Calculated properties

## Ge1 Pd2 Si1 (Pmc21, no. 26), +3.6% shear strain between [001] and [100]
PBE results
density of electronic states g(E) within roughly 0.2 eV on either side of the Fermi level: 0.285 states/eV per atom

## PtGe2 (Pnnm)
PBE results
volume: 18.2 Å³ per atom
expt.: volume 17.39 Å³/atom (diffraction)

## Sb1 Sn1 (P63/mmc, no. 194)
rSCAN results
remark: doubtful
ΔE (vs. P-6m2 phase): -215.9 meV per atom

## Mo1 W1 (Cmme, no. 67), +3% biaxial strain in the (100) plane
EAM (force field) results
volume: 16.4 Å³ per atom

## Pr1 Y1 (R-3m, no. 166)
PET-OMat-S (machine-learned potential) results
remark: not the ground state
isotropic shear modulus μ (Hill approximation): 17.96 GPa
isotropic Young's modulus in the Voigt–Reuss–Hill (VRH) scheme: 45.81 GPa
elastic stiffness coefficient c11: 63.05 GPa
elastic stiffness coefficient c12: 23.00 GPa
elastic stiffness coefficient c13: 17.80 GPa
elastic stiffness coefficient c33: 62.48 GPa

## Ge4 Si1 Sn3 (P3m1, no. 156), -3.6% biaxial strain in the (11-20) plane
PET-OMAD-S+D3(BJ) (machine-learned potential) results
strain energy per atom: 21.18 meV per atom
⟨σ∥⟩ (tension positive): -3.484 GPa

## La3 N3 O4 Ta2 (I-4m2, no. 119), -2.25% uniaxial strain along [110]
PBE results
density of electronic states g(E) within roughly 0.4 eV on either side of the Fermi level: 0.263 states/eV per atom

## Mo1 Te4 W1 (Pmma, no. 51), +1% uniaxial strain along [001], other dimensions held
rVV10 results
lowest optical-branch frequency at the BZ center (negative for an imaginary mode): 21.18 cm-1

## N6 Sc5 Y1 (Pmmm, no. 47), +1.6% biaxial strain in the (001) plane
PET-MAD-S 1.6 (machine-learned potential) results
volume: 12.2 Å³ per atom

## MgZnSe2 (P63mc)
PBEsol results
lowest optical-branch frequency at the BZ center (negative for an imaginary mode): 29.58 cm-1

## C1 Hf7 N6 (R-3m, no. 166), +1% biaxial strain in the (0001) plane
PBEsol results
density of electronic states g(E) within roughly 0.4 eV on either side of the Fermi level: 0.283 states/eV per atom
strain energy per atom: 3.441 meV per atom
⟨σ∥⟩ (tension positive): 4.845 GPa

## Al3 As5 Ga3 P1 (P3m1, no. 156)
r2SCAN results
compression modulus: 78 GPa

## Ga2 S1 Se1 (P-6m2, no. 187)
PBE+D3(BJ) results
remark: without LO-TO splitting
highest-frequency Γ mode without LO–TO splitting: 340 cm-1
expt.: GaSe0.5S0.5 (alloy, layered hexagonal, P63/mmc): highest zone-centre phonon 340 cm⁻¹ (Raman spectroscopy)

## Mo2 S3 Te1, ultrathin sheet, -1.5% biaxial strain in its plane
PBEsol results
strain energy per atom: 7.098 meV per atom
average in-plane stress (tensile positive): -2.449 N/m

## Hf4 O12 Sn1 Zn3 (Im-3, no. 204)
HSE06@PBE results
theoretical bandgap: 4.82 eV

## Nb4VC5 (R-3m)
LDA results
density of electronic states g(E) within roughly 0.2 eV on either side of the Fermi level: 0.424 states/eV per atom

## Hg1 Se2 Te2 Zn3 (Pmm2, no. 25), +1.5% uniaxial strain along [100]
r2SCAN results
remark: without LO-TO splitting
highest-frequency Γ mode without LO–TO splitting: 207 cm-1

## Ru1 Si2 (Fm-3m, no. 225), on the lattice of CoSi2
RPBE+SOC results
density of electronic states g(E) within roughly 0.2 eV on either side of the Fermi level: 0.587 states/eV per atom
mean Fermi speed: 6.367 10⁵ m/s

## 3R-MoS2 (R3m), -0.75% biaxial strain in the (0001) plane
PBE0@PBE results
theoretical smallest valence-to-conduction band gap at the same k-point: 3.051 eV

## Ir8 Nb2 Ta1 Ti1 (R3m, no. 160)
PET-OMat-S (machine-learned potential) results
lowest optical-branch frequency at the BZ center (negative for an imaginary mode): -99.11 cm-1

## La1 Se4 V1 (P-6m2, no. 187)
HSE06 results
maximum spin magnetic moment on a single atom: 2.187 μ_B

## C1 Li2 O7 Si1 Sn1 (P21/m, no. 11)
r2SCAN results
electron effective mass m*: 0.61 m_0

## Ni1 O1, ultrathin sheet, +2% biaxial strain in its plane
LDA results
net spin moment: 0.54 Bohr magnetons per atom

## HfVS4 (I-4m2), at 5 GPa
PBEsol results
net spin moment: 0.05 Bohr magnetons per atom

## Mo2S3Se (P-3m1)
GFN1-xTB (tight binding) results
remark: doubtful: it relaxed to a cell whose proportions differ from the given one's by over 8%
electron effective mass m*: 0.89 m_0

## As2 Ca1 Zn2 (P-3m1, no. 164)
HSE06@PBE results
theoretical smallest valence-to-conduction band gap at the same k-point: 1.192 eV

## Ga2 S2 Se1 (P-3m1, no. 164)
PBE+D3(BJ) results
ΔEf: -0.45 eV per atom

## Al1 Cu1 (R-3m, no. 166), -1% biaxial strain in the (0001) plane
EAM (force field) results
volume: 12.8 Å³ per atom
expt.: unstrained Al1 Cu1 (C2/m): volume 14.03 Å³/atom (diffraction)

## Li2 Mg1 O8 P2 Pb1 (P-3, no. 147)
PBE results
remark: doubtful
directionally averaged hole effective mass (harmonic mean): 4.375 m_0

## Ni2 Pt1 (I4/mmm, no. 139), +0.8% uniaxial strain along [110]
MEAM (force field) results
remark: doubtful: it relaxed to a cell whose proportions differ from the given one's by over 8%
strain energy per atom: 0.195 meV per atom
uniaxial stress (+ tensile, − compressive): 0.634 GPa

## LuPtBi (P4/nmm)
PBE results
remark: doubtful: it includes the strain energy of another functional's geometry
energy relative to the ordered F-43m structure: 212.3 meV per atom

## WHfSi2 (Pmc21)
r2SCAN results
volume: 15.4 Å³ per atom